## Mg2Pt3Si [No. 166]
r2SCAN results
calculated band gap: 0.00 eV

## LiCaSb [Pnma]
HSE06 results
calculated band gap: 1.21 eV

## Sr2MnTeO6 [No. 14]
HSE06 results
calculated band gap: 2.81 eV

## ZrNBr [Pmmn]
r2SCAN+rVV10 results
calculated band gap: 2.21 eV

## BaPt5 [No. 191]
HSE06 results
calculated band gap: 0.00 eV

## Ba8LaZr6TaO24 [No. 221]
r2SCAN0 results
calculated band gap: 4.85 eV

## orthorhombic bismuth metasilicate [No. 36]
r2SCANh results
calculated band gap: 4.04 eV

## karrooite (magnesium dititanate) [No. 63]
evGW0 results
calculated band gap: 5.40 eV
observed: band gap 3.6 eV (298 K)

## K4Hf5O12 [No. 164]
HSE06 results
calculated band gap: 4.79 eV

## Ba2ZnS3 [No. 62]
HSE06 results
calculated band gap: 2.94 eV
observed: band gap 3.18 eV (powder, optical absorption spectrum)

## BaSrZrSnO6 [F-43m]
HSE06 results
calculated band gap: 6.09 eV

## KAgZrS3 [No. 63]
DD-r2SCANH with spin-orbit coupling results
calculated band gap: 1.96 eV